{"formula": "BaSbAsO6", "sg": "P312", "xc": "r2SCAN", "length of lattice vector a [Å]": 5.119, "lattice constant c [Å]": 5.829, "ρ [g/cm3]": 5.399, "avg. NN distance rNN [Å]": 1.961}
{"formula": "tetragonal Ge1 Si7", "sg": "I-42m", "case": "+3% biaxial strain in the (001) plane", "xc": "r2SCAN", "length of lattice vector a [Å]": 5.629, "lattice constant c [Å]": 10.69, "ρ [g/cm3]": 2.640, "avg. NN distance rNN [Å]": 2.389, "shortest Ge–X distance (X in the first shell) [Å]": 2.429, "first-shell Ge bond distance (max.) [Å]": 2.429}
{"formula": "rhombohedral Bi2 O6 Pb1 Ti1", "sg": "R3", "xc": "r2SCAN", "length of lattice vector a [Å]": 5.919, "lattice constant c [Å]": 14.93, "ρ [g/cm3]": 8.455, "avg. NN distance rNN [Å]": 2.097}
{"formula": "hexagonal Ba1 Rh3 Sn2", "sg": "P6/mmm", "xc": "r2SCAN", "length of lattice vector a [Å]": 6.049, "lattice constant c [Å]": 3.990, "ρ [g/cm3]": 8.976, "avg. NN distance rNN [Å]": 2.792}
{"formula": "monoclinic Ra1 S2", "sg": "C2/c", "case": "+1.6% biaxial strain in the (001) plane", "xc": "HSE06", "length of lattice vector a [Å]": 9.651, "lattice parameter b [Å]": 4.988, "lattice constant c [Å]": 9.244, "ρ [g/cm3]": 4.934, "avg. NN distance rNN [Å]": 2.494, "shortest S–X distance (X in the first shell) [Å]": 2.108}
{"formula": "trigonal Cd3 Hg2 S8 Zn3", "sg": "P3m1", "case": "-2% biaxial strain in the (0001) plane", "xc": "HSE06", "length of lattice vector a [Å]": 3.956, "lattice constant c [Å]": 27.03, "ρ [g/cm3]": 5.399, "avg. NN distance rNN [Å]": 2.431, "shortest Cd–X distance (X in the first shell) [Å]": 2.499, "first-shell Cd bond distance (max.) [Å]": 2.530}
{"formula": "hexagonal Ce1 Cu1 Ge1", "sg": "P6_3/mmc", "case": "+0.8% biaxial strain in the (0001) plane", "xc": "PBEsol", "length of lattice vector a [Å]": 4.234, "lattice constant c [Å]": 7.606, "ρ [g/cm3]": 7.772, "avg. NN distance rNN [Å]": 2.662, "shortest Ce–X distance (X in the first shell) [Å]": 3.097, "first-shell Ce bond distance (max.) [Å]": 3.097, "expt.": "unstrained Ce1 Cu1 Ge1 (P63/mmc): a = 4.286, c = 7.928 Å (15 K, neutron powder diffraction)"}
{"formula": "Sc2InGaO6", "sg": "P-3m1", "case": "-3% uniaxial strain along [0001]", "xc": "HSE06", "length of lattice vector a [Å]": 3.391, "lattice constant c [Å]": 12.04, "ρ [g/cm3]": 5.130, "avg. NN distance rNN [Å]": 2.050, "shortest O–X distance (X in the first shell) [Å]": 1.958, "first-shell O bond distance (max.) [Å]": 2.199}